Computed values

PBE+D3(BJ) run on SiTe2 (P-3m1, no. 164), 2D sheet, 3L finished: cleavage energy = 0.46 J/m2
PBE run on t-ZrO2, (100) facet, 3.6 Å thick film finished: electron affinity = 2.50 eV; vs measured: ZrO2 (phase not stated): electron affinity 2.5 eV
PBE run on Ta3AlC2 MAX phase, N_C defect, 1/16 substitution finished: substitution energy = -0.32 eV
PET-OMAD-S (machine-learned potential) run on NbSTe (P-6m2, no. 187), Bi_S defect, 1/8 substitution (remark: doubtful: it includes the strain energy of another functional's geometry) finished: substitution energy = 2.31 eV
PBE run on InAlNSb (P3m1, no. 156), (11-20) facet, 9.7 Å thick film finished: density of states within about 0.2 eV of the Fermi level = 0.118 states/eV per atom
r²SCAN run on WRuSi (P31m, no. 157), W_Si[0] defect (3-fold site), 27-atom supercell (remark: doubtful: the average over energy may be far from the value at the Fermi level itself, and can even change the other way) finished: density of states within about 0.4 eV of the Fermi level = 0.717 states/eV per atom
PBEsol run on CdZn2SeTe2 (P3m1) (remark: without LO-TO splitting) finished: top optical phonon = 216 cm-1
revPBE run on MnCoPdNi (Pmm2, no. 25), (110) facet, 4.2 Å thick film finished: net moment = 1.68 μB/atom
HSE06@PBE run on MgCdZnO3 (Cm, no. 8), (010) facet, 8.3 Å thick film finished: ionization energy = 7.04 eV
optB88-vdW run on SiO2 (I-4), (110) surface, 6.3 Å film finished: ionization energy = 8.32 eV; vs measured: SiO2 (amorphous): ionisation energy 9.4 eV
PBEsol run on ScInN2 (P4/mmm) finished: elastic constant C33 = 314.4 GPa, elastic constant C44 = 130.0 GPa, Poisson's ratio (Hill average) = 0.242, longitudinal speed of sound in a polycrystal = 7.402 km/s, transverse speed of sound in a polycrystal = 4.320 km/s, elastic Debye temperature = 625.2 K
r²SCAN run on ordered Si1.25Ge1.75N4 (P1, no. 1), C_N defect (site 10 of 16), 1/16 substitution finished: net spin moment of the cell = 1 μB, largest spin moment on one atom = 0.412 μB
PBE+D3(BJ) run on ordered In0.5Ga0.5Se (P3m1, no. 156), 2D sheet, 3L finished: cleavage energy = 0.32 J/m2
PBEsol run on TaNbW2O8 (Cmm2, no. 35) finished: density of states within about 0.4 eV of the Fermi level = 0.378 states/eV per atom
LDA run on rucklidgeite (PbBi2Te4) (R-3m, no. 166) finished: volume = 32.8 Å³/atom
revPBE run on fluorite-type CoSi2 (Fm-3m), (111) surface, 12.3 Å film (remark: doubtful: it includes the strain energy of another functional's geometry) finished: surface energy = 1.47 J/m2
PBEsol run on PdPt2Au2Ag (Amm2) finished: energy of formation = 0.00 eV/atom
r²SCAN0 run on Sr2CaO3 (P-3m1, no. 164), V_O[0] defect (next to 6 Sr), in-plane biaxial strain of -2.4%, (0001) orientation (pseudocubic {111}), 24-atom simulation cell finished: calculated widest gap near the Fermi level = 3.493 eV, calculated gap between filled and empty levels = 1.974 eV
r²SCAN run on TiP-type HfP (P6_3/mmc, no. 194) finished: lattice constant a = 3.664 Å, lattice constant c = 12.36 Å; vs measured: a = 3.65 Å (hexagonal)
LDA run on β-Pt2Si (remark: doubtful: it includes the strain energy of another functional's geometry) finished: energy of formation = -0.65 eV/atom; vs measured: Pt2Si (I4/mmm): formation enthalpy -190 kJ/mol (298.15 K, calorimetry)
PBEsol run on Al5SbP2As2 (P1, no. 1) (remark: doubtful) finished: mean electron mass = 0.32 m_e
PBE run on Al2In2PAs3 (Pmm2, no. 25) finished: calculated band gap = 0.68 eV
PBEsol run on PtCu3 (C2/m, no. 12) finished: density of states within about 0.2 eV of the Fermi level = 0.367 states/eV per atom, mean Fermi velocity = 6.620 10⁵ m/s
PBEsol run on In2Ga2AlAs5 (R3m), neutral In-on-As antisite (next to 1 Al and 3 In), 40-atom cell, from the pure elements (remark: doubtful) finished: defect formation energy = 2.07 eV